DFT results

compound	space group	case	method	result	experiment
WMoS4	-	two-dimensional crystal	PBE	unit-cell edge length a 3.186 Å; lattice constant b 5.519 Å; mean NN distance 2.414 Å; thickness excluding van der Waals radii 3.133 Å; distance from molybdenum to the closest atom in its first coordination shell 2.415 Å; longest Mo–X distance (X = first-shell neighbor) 2.421 Å	-
Sc2TaBiN4	P-6m2	-	PBE	unit-cell edge length a 3.188 Å; length of lattice vector c 11.24 Å; density ρ 8.996 g/cm^3; mean NN distance 2.262 Å; distance from tantalum to the closest atom in its first coordination shell 2.250 Å; longest Ta–X distance (X = first-shell neighbor) 2.250 Å	-
Ca3FeTa2O9	C2	-	PBE+U	unit-cell edge length a 9.438 Å; lattice constant b 5.664 Å; length of lattice vector c 7.027 Å; lattice parameter β (conventional cell) 92.40 °	-
Rb5Cl3Br2	Immm	-0.5% biaxial strain in the (001) plane	PBEsol	unit-cell edge length a 4.670 Å; lattice constant b 6.637 Å; length of lattice vector c 23.66 Å; density ρ 3.140 g/cm^3; mean NN distance 3.281 Å; distance from rubidium to the closest atom in its first coordination shell 3.259 Å	-
monoclinic HfO2	P2_1/c	-0.75% biaxial strain in the (001) plane	PBE	unit-cell edge length a 5.102 Å; lattice constant b 5.151 Å; length of lattice vector c 5.357 Å; density ρ 10.07 g/cm^3; mean NN distance 2.069 Å; distance from hafnium to the closest atom in its first coordination shell 2.033 Å	HfO2 (P21/c): a = 5.117, b = 5.175, c = 5.291 Å (on the paper's own axes); unstrained HfO2 (monoclinic, baddeleyite type, P21/c): density 10.108 g/cm³ (298 K, X-ray density)
MgCdSn2O6	R3	-	r²SCAN	unit-cell edge length a 5.394 Å; length of lattice vector c 14.43 Å; density ρ 6.442 g/cm^3; mean NN distance 2.068 Å; distance from oxygen to the closest atom in its first coordination shell 2.042 Å; longest O–X distance (X = first-shell neighbor) 2.210 Å	-
La2MnSnO6	C2/m	-	PBEsol	unit-cell edge length a 9.977 Å; lattice constant b 5.674 Å; length of lattice vector c 5.729 Å; density ρ 6.846 g/cm^3; mean NN distance 2.128 Å; lattice parameter β (conventional cell) 125.0 °	-
Ti2PtNiSi4	Pm	-0.8% biaxial strain in the (001) plane	PBE	unit-cell edge length a 5.374 Å; lattice constant b 3.636 Å; length of lattice vector c 6.062 Å; density ρ 6.475 g/cm^3; mean NN distance 2.408 Å; distance from silicon to the closest atom in its first coordination shell 2.293 Å	-
Hf2CO	R-3m	-	PBEsol	unit-cell edge length a 3.234 Å; length of lattice vector c 15.91 Å; density ρ 13.31 g/cm^3; mean NN distance 2.261 Å	-
TiGe2O6	C222	-	PBEsol	unit-cell edge length a 5.412 Å; lattice constant b 9.735 Å; length of lattice vector c 6.043 Å; density ρ 3.016 g/cm^3; mean NN distance 1.748 Å	-
ScTaO4	Cmc2_1	-	PBE	unit-cell edge length a 3.743 Å; lattice constant b 15.92 Å; length of lattice vector c 5.259 Å; density ρ 6.144 g/cm^3; mean NN distance 1.965 Å	-
WMoO6	Cmmm	-	r²SCAN	unit-cell edge length a 7.393 Å; lattice constant b 12.81 Å; length of lattice vector c 7.602 Å; density ρ 5.201 g/cm^3; mean NN distance 1.900 Å	-
IrRhAl2	P4/mmm	-	PBE	unit-cell edge length a 3.009 Å; length of lattice vector c 6.020 Å; density ρ 10.64 g/cm^3; mean NN distance 2.601 Å	-
Bi2WO6	Cmce	-1% uniaxial strain along [001]	PBEsol	unit-cell edge length a 5.391 Å; lattice constant b 16.73 Å; length of lattice vector c 5.342 Å; density ρ 9.621 g/cm^3; mean NN distance 2.051 Å; distance from oxygen to the closest atom in its first coordination shell 1.892 Å	unstrained Bi2WO6 (Pca21): density 9.5 g/cm³
Pb6S3SeTe2	C2/m	+0.5% biaxial strain in the (100) plane	PBE	unit-cell edge length a 14.58 Å; lattice constant b 4.424 Å; length of lattice vector c 12.53 Å; density ρ 7.617 g/cm^3; mean NN distance 3.059 Å; distance from selenium to the closest atom in its first coordination shell 3.136 Å	-
BaAl2HfO6	P4/mmm	-	PBEsol	unit-cell edge length a 3.731 Å; length of lattice vector c 7.433 Å; density ρ 7.475 g/cm^3; mean NN distance 1.991 Å; distance from barium to the closest atom in its first coordination shell 2.638 Å; longest Ba–X distance (X = first-shell neighbor) 2.843 Å	-
V2Se5	I4/mmm	-	PBEsol	unit-cell edge length a 6.387 Å; length of lattice vector c 11.48 Å; density ρ 3.523 g/cm^3; mean NN distance 2.303 Å; distance from selenium to the closest atom in its first coordination shell 2.252 Å; longest Se–X distance (X = first-shell neighbor) 2.341 Å	-
W	Im-3m	-	PBEsol	unit-cell edge length a 3.155 Å; density ρ 19.44 g/cm^3; mean NN distance 2.732 Å	a = 3.165 Å (cubic, 293 K, asymmetric X-ray film method), density 19.3 g/cm³ (bulk)
niccolite (NiAs)	-	-	PBEsol	unit-cell edge length a 3.602 Å; length of lattice vector c 4.943 Å; density ρ 7.989 g/cm^3; mean NN distance 2.419 Å; distance from arsenic to the closest atom in its first coordination shell 2.419 Å; longest As–X distance (X = first-shell neighbor) 2.419 Å	a = 3.609, c = 5.019 Å (niccolite), density 7.78 g/cm³
TaTi2VSi4	Pmm2	-	PBEsol	unit-cell edge length a 3.474 Å; lattice constant b 7.522 Å; length of lattice vector c 4.355 Å; density ρ 6.420 g/cm^3; mean NN distance 2.551 Å	-
Zr4SiC	Imma	+1.6% biaxial strain in the (001) plane	PBEsol	unit-cell edge length a 6.870 Å; lattice constant b 7.132 Å; length of lattice vector c 9.689 Å; density ρ 5.667 g/cm^3; mean NN distance 2.345 Å; distance from silicon to the closest atom in its first coordination shell 2.562 Å	-
Hf3ZrO8	Amm2	+0.8% biaxial strain in the (001) plane	PBE	unit-cell edge length a 3.627 Å; lattice constant b 7.250 Å; length of lattice vector c 10.45 Å; density ρ 9.121 g/cm^3; mean NN distance 2.074 Å; distance from oxygen to the closest atom in its first coordination shell 2.069 Å	-
Ga3AlP4	Amm2	+1.5% biaxial strain in the (001) plane	PBEsol	unit-cell edge length a 3.909 Å; lattice constant b 7.817 Å; length of lattice vector c 10.73 Å; density ρ 3.646 g/cm^3; mean NN distance 2.369 Å; distance from aluminum to the closest atom in its first coordination shell 2.370 Å	-
RuCo3Si4	R3	+2% biaxial strain in the (0001) plane	PBE	unit-cell edge length a 6.510 Å; length of lattice vector c 7.749 Å; density ρ 6.835 g/cm^3; mean NN distance 2.325 Å; distance from cobalt to the closest atom in its first coordination shell 2.300 Å; longest Co–X distance (X = first-shell neighbor) 2.839 Å	-